Simulation summary

Formula, Space group, Case, Method, Remark, Result, lab value
Cs4ZnP2, R-3m, (0001) plane strained biaxially by -0.8%, HSE06, -, computed smallest direct gap 1.861 eV, -
ScInAl2N4, C2/m, (100) plane strained biaxially by -0.8%, r2SCAN, -, computed smallest direct gap 2.442 eV, -
BaTa2As2O11, R-3m, -, GW (G₀W₀@HSE06), -, computed smallest direct gap 5.246 eV, -
Cs2Li4BiSb, Pmm2, -, HSEsol+SOC, -, computed smallest direct gap 0.932 eV; modulus of rigidity (Hill average) 10.26 GPa; E_Hill 25.50 GPa; Voigt-Reuss-Hill Poisson ratio ν_VRH 0.242; isotropic aggregate VP 2.709 km s⁻¹; transverse sound velocity vt of the polycrystalline aggregate 1.580 km s⁻¹, -
CsIrTe2, P63/mmc, -, HSE06, -, computed smallest direct gap 1.626 eV; harmonic average of the effective mass of holes over crystal directions 0.974 mₑ; modulus of rigidity (Hill average) 27.22 GPa; E_Hill 68.85 GPa; C11 111.1 GPa; C12 40.53 GPa, -
CaMg2Bi2, P-3m1, (0001) plane strained biaxially by +0.75%, SCAN0, -, computed smallest direct gap 1.609 eV, -
HfZrO4, I-4m2, at a pressure of 7.5 GPa, HSE06, -, computed smallest direct gap 5.802 eV, -
LiLuS2, P-3m1, -, SCAN0, -, computed smallest direct gap 4.732 eV, -
In6AlSb7, I-4m2, -, revM11, "doubtful: the k-mesh, or the interpolation on it, may be too coarse", computed smallest direct gap 6.234 eV, -
LiGaO2, I41/amd, -, evGW0@r2SCAN, -, computed smallest direct gap 6.350 eV, "LiGaO2 (Pna21): band gap = 5.6 eV (powder, optical band gap)"
Sc2InN3, P-3m1, (0001) plane strained biaxially by -1.2%, HSE06, -, computed smallest direct gap 3.236 eV, -
SrLaAsS, R3m, -, HISS+SOC, -, computed smallest direct gap 1.818 eV, -
Ga3Al2As5, R3m, -, HLE16, -, computed smallest direct gap 1.132 eV, "Al0.40Ga0.60As (alloy, F-43m): band gap = 1.92 eV (film, 296 K, band-edge photoluminescence peak energy, composition by AES)"
Ge4S2SeTe, Cm, -, WC, -, computed smallest direct gap 0.200 eV, -
Zn4S2SeTe, Amm2, -, DSH, -, computed smallest direct gap 2.204 eV, -
In3GaS3Se3, R3, -, r2SCAN, doubtful: the gap is so narrow that the bands may be crossed or inverted, computed smallest direct gap 0.074 eV, -
AtBr3, Cmc21, -, DD-r2SCANH, -, computed smallest direct gap 1.910 eV, -
InAlGa2O6, Cm, -, DD-RSH-CAM+SOC, -, computed smallest direct gap 5.826 eV, -
NaCl2, I4/mmm, -, HSE06, -, computed smallest direct gap 4.224 eV, -
AgGa3As2Se2, P-4m2, -1.2% biaxial strain in the (110) plane, CAM-B3LYP, -, computed smallest direct gap 3.268 eV; energy difference ΔE with respect to the unstrained lattice 2.166 meV/atom; mean in-plane stress (negative in compression) -1.213 GPa, -
Pb3Sn3Se2Te4, C2/m, +1.5% biaxial strain in the (010) plane, r2SCAN0, -, computed smallest direct gap 1.181 eV, -
Hg2AsI2, P-1, at 8 GPa, TASK, -, computed smallest direct gap 1.831 eV, -
WO3, P-421m, (001) plane strained biaxially by -0.75%, HSE06, -, computed smallest direct gap 2.338 eV, "unstrained WO3 (P21/c): smallest direct gap = 3.5 eV (direct optical gap, photoelectrochemical)"
Na2La2SSe3, P3m1, -, OFR2, -, computed smallest direct gap 2.381 eV, -